Crystal	Space group	Theory	Result	experiment
potassium metagermanate	Cmc2₁	r2SCAN	density 3.05 g/cm³; cohesive energy 4.27 eV/atom	K2GeO3 (phase not stated): density 3.4 g/cm³ (294.65 K)
LiFeSnO₄	Pmc2₁	r²SCAN+U	formation energy -1.92 eV/atom	-
bismuth oxyselenide	P-3m1	r²SCAN+rVV10	density 9.16 g/cm³; energy above competing phases 83 meV/atom; cohesive energy 3.73 eV/atom	-
Sr₃La₂Mn₂O₉	I4mm	r2SCAN	formation energy -2.97 eV/atom	-
1T-vanadium dichloride	P-3m1	a test of r²SCAN+rVV10's magnetic order (no splitting calculated)	mean altermagnetic splitting in HSE06 0.000 eV	-
Cs₅I₄Br	R-3m	a fit to the RPA's screening (on r²SCAN's bands)	inverse range of the screening 1.17 Å⁻¹	-
vanadium monoxide	C2/m	r²SCAN+U	density 5.56 g/cm³; energy above competing phases 32 meV/atom	VO (rock-salt, Fm-3m): density 5.55 g/cm³ (298 K, highly defective lattice with vacancies, pyknometry)
indium(I) bromide	P-3m1	HSE06	computed band gap 0.69 eV	InBr (Cmcm): band gap 2.13 eV (single crystal, 2 K, wavelength-modulated absorption)
La₄Co₂Fe₂O₁₁	Pm	r2SCAN	largest atomic moment 3.76 μB; magnetisation 0.00 T; lead of parallel spins over the best other order -138 meV per magnetic atom	-
In2TeSe2	P61	a fit to the RPA's screening (on r²SCAN's bands)	inverse range of the screening 1.14 Å⁻¹	-
K₂Li₃Mn₃O₈	C2	r²SCAN+U	largest atomic moment 3.12 μB; magnetisation 0.10 T; lead of parallel spins over the best other order -14 meV per magnetic atom	-
Y₂SnSe₅	I4/mmm	r²SCAN+rVV10	density 5.93 g/cm³; energy above competing phases 130 meV/atom; cohesive energy 4.61 eV/atom; states at Fermi level 0.24 per eV per atom	-